Calculated properties

mBJ predicts that spinel nickel orthogermanate has a mean electron mass of 0.42 m_e.
r2SCAN+rVV10 gives Pb$_2$CdZnO$_4$ (space group I4mm, no. 107) a mean electron mass of 0.32 m_e.
vdW-DF-cx predicts that KLaHf2O6 (space group Pmm2) has a mean electron mass of 0.63 m_e.
DFT (PBE) gives ZrTi3O8 (space group P1) (remark: doubtful) a mean electron mass of 3.34 m_e.
DFT (PBEsol) predicts that Zn2SSe (space group P3m1) has a mean electron mass of 0.14 m_e.
DFT (PBEsol) gives strontium titanium oxide (space group Imma, no. 74) a mean electron mass of 0.58 m_e. Experimentally, SrTiO3 (Pm-3m) has an electron mass of 1.8 mₑ (roughly, a density-of-states mass, at light doping, below 9 K, from the electronic specific heat, on Nb-doped single crystals).
DFT (PBE) gives CdZnGa4O8 (space group F-43m) a mean electron mass of 0.20 m_e.
DFT (PBEsol) gives PbF2 (space group P212121) (+4.5% shear strain between [100] and [010]) a mean electron mass of 0.75 m_e.
r2SCAN+SOC predicts that TiZrBa$_2$O$_6$ (space group P4/mmm, no. 123) (+2.4% (001) biaxial strain) has a mean electron mass of 0.70 m_e.
DFT (PBEsol) predicts that Sn9Si3O16 (space group C222) (remark: doubtful) has a mean electron mass of 0.47 m_e.
LAK gives ScB5N6 (space group Cm) (remark: doubtful) a mean electron mass of 1.19 m_e.
DFT (PBE) gives Al$_2$GaLuO$_6$ (space group R3, no. 146) a mean electron mass of 0.35 m_e.
r2SCAN meta-GGA gives Y2InGaO6 (space group R3) (at 12 GPa) a mean electron mass of 0.38 m_e.
DFT (PBE) gives BiNaRb$_2$Cl$_6$ (space group P4/mmm, no. 123) a mean electron mass of 0.25 m_e.
DFT-LDA gives Cd$_4$Zn$_2$SeTe$_5$ (space group Pmm2, no. 25) (+1.6% (010) biaxial strain) a mean electron mass of 0.04 m_e.
DFT (PBE) gives low cristobalite (silicon(IV) oxide) (+1.2% strain applied along the [100] axis) a mean electron mass of 0.78 m_e. In the lab, SiO2 (amorphous) shows an electron mass of 0.5 m_e (film, tunnelling effective mass, thermally grown thin oxide, Fowler-Nordheim tunnelling).
SCAN gives GaAlAsSb (space group P3m1) a mean electron mass of 0.18 m_e.
DFT-LDA predicts that titanium(IV) oxide (space group Fm-3m, no. 225) (in the unit cell of ZrO$_2$) has a mean electron mass of 0.81 m_e. In experiments on unstrained TiO2 (anatase, I41/amd), the electron mass is 1 m_e (smallest effective mass, slightly oxygen-deficient).
DFT (PBEsol) predicts that ordered Hf$_{0.4}$Ti$_{0.6}$O$_2$ (space group C2/m, no. 12) has a mean electron mass of 1.16 m_e.
PBEsol+U predicts that Ba2SrZr3O9 (space group P4/mmm) has a mean electron mass of 0.50 m_e.
DFT (PBEsol) gives α-tellurium(IV) oxide (space group P4$_1$2$_1$2, no. 92) a mean electron mass of 0.84 m_e.
DFT (PBE) predicts that LuGaO$_3$ (space group R-3, no. 148) has a mean electron mass of 0.33 m_e.
RPBE predicts that HfZrGeTiO$_8$ (space group I-4, no. 82) has a mean electron mass of 2.83 m_e.
DFT (PBEsol) predicts that SnCd$_3$Sc$_2$O$_8$ (space group Cm, no. 8) (+2% strain applied along the [001] axis) has a mean electron mass of 0.30 m_e.